{"compound": "Ba2Cd", "space_group": "I4/mmm", "method": "GGA-PBE", "volume [Å³ per atom]": 47.2, "observed": "volume 46.23 Å³/atom (diffraction)"}
{"compound": "CsCu2F5 (cesium copper fluoride)", "space_group": "C2/c", "method": "a study of an altermagnet's splitting in HSE06 (with r²SCAN's k-mesh correction)", "remark": "from a coarse k-mesh", "mean altermagnetic splitting in HSE06 [eV]": 0.070}